Crystal & Space group & Functional & Volume [Å³/atom] & measured \\
\hline
Pr$_{3}$Sn & Pm$\bar{3}$m, #221 & r2SCAN & 31 & volume 31.06 Å³/atom (diffraction) \\